First-principles data

| Crystal | Symmetry | Functional | Result | experiment |
|---|---|---|---|---|
| wittichenite (BiCu3S3) | - | rev-vdW-DF2 | lattice constant a 6.640 Å; lattice constant b 7.469 Å; lattice constant c 10.619 Å | a = 6.716, b = 7.723, c = 10.395 Å (diffraction, on the paper's own axes) |
| NaB3O5 | #14 | BEEF-vdW | lattice constant a 9.143 Å; lattice constant b 11.154 Å; lattice constant c 12.194 Å; cell angle β 90.78 degrees | - |
| KEuPSe4 | #11 | PBE | lattice constant a 6.936 Å; lattice constant b 6.981 Å; lattice constant c 9.265 Å; cell angle β 107.30 degrees | a = 6.847, b = 6.952, c = 9.044 Å (crystal structure refinement, on the paper's own axes) |
| gallium bromide GaBr3 | #14 | vdW-DF2 | lattice constant a 9.181 Å; lattice constant b 5.724 Å; lattice constant c 11.248 Å; cell angle β 107.52 degrees | - |